Computed values

Task: estimate the PET-OMat-S (machine-learned potential) result for C7 Si6 Sn1 (R3m) (ε_[1-100] = -3%, uniaxial).
Answer: cell volume per atom 11.0 Å³/atom

Q: What does PET-OMAD-S (machine-learned potential) give for Bi1 O3 Rb1 (Pm-3m)?
A: The cell volume per atom is 15.4 Å³/atom.

Task: estimate the PBE result for rhombohedral KNbO<sub>3</sub> (R3m) (+2% (0001) biaxial strain).
Answer: cell volume per atom 13.8 Å³/atom
Measurements on unstrained KNbO3 (P4mm) find a volume of 12.98 Å³/atom (diffraction).

Q: What does MACE-MPA-0 (machine-learned potential) give for NaLaPb2O6 (I-42m)?
A: The cell volume per atom is 14.9 Å³/atom.

Q: What does PBEsol give for Hf3TiN4 (R-3m) (+1.6% biaxial strain in the (10-10) plane)?
A: The cell volume per atom is 11.2 Å³/atom.

Q: What does PBEsol give for Li2 Ni1 O8 W2 (P-1) (-1% (010) biaxial strain)?
A: The cell volume per atom is 10.0 Å³/atom.
Experiment gives unstrained Li2 Ni1 O8 W2 (P-1) a volume of 10.34 Å³/atom (diffraction).

Q: What does CHGNet 0.3.0 (machine-learned potential) give for Ba1 O6 Sr1 Ti1 Zr1 (F-43m)?
A: The cell volume per atom is 13.8 Å³/atom.

Task: estimate the PET-MAD-S 1.6 (machine-learned potential) result for InGa2AlSe6 (R3).
Answer: cell volume per atom 22.3 Å³/atom

Task: estimate the vdW-DF result for C1 Ge1 Si2 (P3m1).
Answer: cell volume per atom 16.4 Å³/atom

Q: What does PBEsol give for scheelite SrWO<sub>4</sub> (I4<sub>1</sub>/a)?
A: The cell volume per atom is 14.4 Å³/atom.

Q: What does rev-vdW-DF2 give for C2 Pb1 Si1 (Pmm2) (at 0.5 gigapascals)?
A: The cell volume per atom is 15.6 Å³/atom.

Task: estimate the PET-OMAD-S (machine-learned potential) result for As1 Br1 Na1 Y1 (R3m).
Answer: cell volume per atom 26.5 Å³/atom

Task: estimate the LDA result for Zr3Te2S (R32) (+1.6% biaxial strain in the (0001) plane).
Answer: cell volume per atom 21.6 Å³/atom

Q: What does r²SCAN give for alpha-Ta<sub>5</sub>Si<sub>3</sub>?
A: The cell volume per atom is 15.8 Å³/atom.
As measured, Ta5Si3 (I4/mcm) has a volume of 15.76 Å³/atom (diffraction).

Q: What does PBEsol give for Cd2 I1 P1 (R3m)?
A: The cell volume per atom is 30.7 Å³/atom.

Q: What does r²SCAN give for Cu2InAlO5 (P63/mmc)?
A: The cell volume per atom is 11.2 Å³/atom.

Q: What does rev-vdW-DF2 give for ordered NbSe<sub>0.25</sub>Te<sub>1.75</sub> (Pm)?
A: The cell volume per atom is 26.2 Å³/atom.

Q: What does PET-OMat-S (machine-learned potential) give for Cd1 Mn1 O2 (P4/mmm) (remark: not the ground state)?
A: The cell volume per atom is 12.7 Å³/atom.

Task: estimate the PET-OMat-S (machine-learned potential) result for F6 Hf1 Zn1 (Fm-3m) (-3.6% (110) biaxial strain).
Answer: cell volume per atom 16.1 Å³/atom

Q: What does PET-OMat-S (machine-learned potential) give for beta-Si<sub>3</sub>N<sub>4</sub> (P6<sub>3</sub>/m) (at 6 gigapascals)?
A: The cell volume per atom is 10.4 Å³/atom.
Experiment gives Si3N4 (P63/m) at ambient pressure a volume of 10.42 Å³/atom (diffraction).

Q: What does PBEsol give for ordered Hf<sub>0.5</sub>Zr<sub>0.5</sub>O<sub>2</sub> (P4/mmm)?
A: The cell volume per atom is 10.7 Å³/atom.

Task: estimate the PBE result for ordered GaSb<sub>0.4</sub>As<sub>0.6</sub> (I-4m2).
Answer: cell volume per atom 26.7 Å³/atom

Task: estimate the r²SCAN result for Na3V6N11 (P4bm) (-2% uniaxial strain along [100]).
Answer: cell volume per atom 13.8 Å³/atom

Task: estimate the LDA result for ordered InP<sub>0.5</sub>As<sub>0.5</sub> (R3m).
Answer: cell volume per atom 26.0 Å³/atom